With DFT-PBEsol, we obtain for HgZn4S3Se2 (Cm) (remark: doubtful: the gap is so narrow that the bands may be inverted) an electron effective mass m* of 0.07 m_0.

With DFT-PBEsol, we obtain for cubic perovskite YAlO3 (Pm-3m) an electron effective mass m* of 0.45 m_0.

Calculations on Cd3ZnSe4 (P3m1) with DFT-PBE yield an electron effective mass m* of 0.06 m_0.

With DFT-PBEsol, we obtain for Ca2BiNbO6 (Amm2) (remark: doubtful) an electron effective mass m* of 1.06 m_0.

Calculations on Ge2As2S2Te3 (Cm) (fixed Ge2Sb2S2Te3 cell) with DFT (r2SCAN) (remark: doubtful: the gap is so narrow that the bands may be inverted) yield an electron effective mass m* of 0.29 m_0.

Calculations on Ga4TeSe2S (R3m) with DFT (LDA) yield an electron effective mass m* of 0.11 m_0.

With DFT (r2SCAN), we obtain for CdAlS2Cl (P2/m) (pressure: 3 GPa) an electron effective mass m* of 0.30 m_0.

With WC, we obtain for ordered ZnS0.2Se0.8 (I-4m2) an electron effective mass m* of 0.11 m_0.

Calculations on cubic SrTiO3 with TASK yield an electron effective mass m* of 0.64 m_0. When it is measured, the electron mass is 1.8 mₑ (roughly, a density-of-states mass, at light doping, below 9 K, from the electronic specific heat, on Nb-doped single crystals).

Calculations on In2GeSiO7 (Cm) with DFT-PBE yield an electron effective mass m* of 0.29 m_0.

With optB88-vdW, we obtain for CuGaSiO4 (Cc) (+3% biaxial strain parallel to (001), zero out-of-plane strain) an electron effective mass m* of 1.54 m_0.

Calculations on Hf2N2O (Cmc21) with DFT (r2SCAN) yield an electron effective mass m* of 0.88 m_0.